Calculated properties

Task: estimate the r²SCAN result for GeP2 (Pbam) (gap: G0W0, wavelength: 589, thickness: 500).
Answer: calculated Kane energy of the transition across the least direct gap 0.14 eV

Q: What does r2SCAN+U give for Na₂Fe(O₂)(PO₄) (P-1)?
A: The volume is 11.5 Å³/atom.

Task: estimate the optB86b-vdW result for (PHICl)(PHI₂) (P1).
Answer: density 3.81 g/cm³ and energy above competing phases 34 meV/atom

Experimentally, TlNO2 (cubic, Pm-3m) has a formation enthalpy of -142 kJ/mol (298 K).
Q: What does GGA-PBEsol give for TlNO₂ (P2₁)?
A: The formation energy is -0.45 eV/atom.

Task: estimate the r2SCAN+U result for Tl2NiPdF6 (P4/mmm).
Answer: magnetic moment 0.00 μB/atom

Task: estimate the GGA-PBE result for Cs₃Tl₃Bi₂ (Cmcm).
Answer: magnetic moment 0.00 μB/atom

In experiments on B2O3 (P3121), the volume is 9.05 Å³/atom (diffraction).
Q: What does r²SCAN give for B₂O₃ (Cmcm)?
A: The volume is 10.0 Å³/atom.

Task: estimate the r2SCAN+U result for Co₃PdF₁₂ (P-1).
Answer: density 4.38 g/cm³ and energy above competing phases 18 meV/atom

Task: estimate the GGA-PBE result for TaAl₃B₅ (P-3m1).
Answer: shear modulus 55 GPa and Young's modulus 147 GPa

Q: What does r²SCAN give for Ta₅VIrAu (Pmm2)?
A: The density is 16.61 g/cm³, the energy above competing phases is 65 meV/atom, the cohesive energy is 7.16 eV/atom and the states at Fermi level is 0.68 per eV per atom.

Q: What does GGA-PBEsol give for AcRu₂Ga₂ (I4/mmm)?
A: The calculated band gap is 0.00 eV.

In experiments on Na3As (hexagonal, P63/mmc), the density is 2.328 g/cm³.
Task: estimate the HSEsol result for Na₃As (Fm-3m).
Answer: calculated least direct gap 0.89 eV, density 2.73 g/cm³ and energy above competing phases 41 meV/atom

Task: estimate the r²SCAN result for Li₄PdN₂ (Immm).
Answer: largest atomic moment 0.60 μB, magnetisation 0.00 T and lead of parallel spins over the best other order -87.9 meV per magnetic atom

Task: estimate the r2SCANh result for Lu₂Hf₆O₁₅ (P1) (no spin).
Answer: volume 11.6 Å³/atom

In experiments on AgCrO2 (R-3m), the band gap is 1.68 eV.
Q: What does G0W0 from HSE06 give for delafossite AgCrO2 (R-3m)?
A: The least direct gap within one spin by G0W0 from HSE06 is 3.84 eV, the splitting of the conduction edge between the spins by G0W0 from HSE06 is 0.00 eV, the band gap by G0W0 from HSE06 is 3.43 eV and the splitting of the valence edge between the spins by G0W0 from HSE06 is 0.00 eV.

Task: estimate the r²SCAN result for DyAgAs₂ (P4/nmm).
Answer: volume 20.3 Å³/atom

Q: What does r²SCAN give for LuThFe₄P₄ (P4/mmm)?
A: The formation energy is -0.86 eV/atom.

Q: What does r2SCAN+U give for NiFeF₆ (P4/m)?
A: The volume is 13.0 Å³/atom.

Task: estimate the r²SCAN result for Y₂NiAl₄Ge₂ (I4/mmm).
Answer: shear modulus 67 GPa and Young's modulus 163 GPa

Task: estimate the r2SCAN+U+rVV10 result for rutile-type VF₂.
Answer: largest atomic moment 2.26 μB, magnetisation 0.00 T and lead of parallel spins over the best other order -4 meV per magnetic atom

Task: estimate the GGA-PBE result for CaNd₂S₂F₄ (I4/mmm).
Answer: volume 16.8 Å³/atom

Task: estimate the r2SCAN+rVV10 result for Ba2Fe(CN)6 (P-3).
Answer: formation energy -0.46 eV/atom

Q: What does optB86b-vdW give for Sn2OS (Pmc21)?
A: The volume is 22.8 Å³/atom.

Q: What does HSEsol give for K10Pt5Cl24 (P4/mmm)?
A: The calculated least direct gap is 1.71 eV, the calculated band gap with spin-orbit coupling is 1.65 eV, the density is 3.27 g/cm³ and the energy above competing phases is 40 meV/atom.

Task: estimate the r²SCAN result for Y₂ReC₂ (Pnma).
Answer: formation energy -0.55 eV/atom

Task: estimate the r2SCAN+rVV10 result for BiTe₂O₅Cl (P4/mmm).
Answer: formation energy -1.10 eV/atom

Q: What does r2SCAN+U give for LiBe₂MoO₄ (P2/c)?
A: The largest atomic moment is 1.33 μB, the magnetisation is 0.00 T and the lead of parallel spins over the best other order is -454 meV per magnetic atom.

Q: What does r²SCAN give for LiCuAl₂Se₄ (I-4)?
A: The volume is 22.2 Å³/atom.

Q: What does r²SCAN give for RbAuI₃ (C2/m)?
A: The magnetic moment is 0.00 μB/atom.

Task: estimate the GGA-PBE result for Na2HfO3 (C2/m).
Answer: volume 12.7 Å³/atom

Task: estimate the r²SCAN result for Li3Ni2RuO6 (C2/m) (remark: the magnetic order is undecided).
Answer: largest atomic moment 1.54 μB, magnetisation 0.00 T and lead of parallel spins over the best other order -40 meV per magnetic atom

Q: What does r²SCAN give for Ba₂NiGe₃ (P6/mmm)?
A: The volume is 26.2 Å³/atom.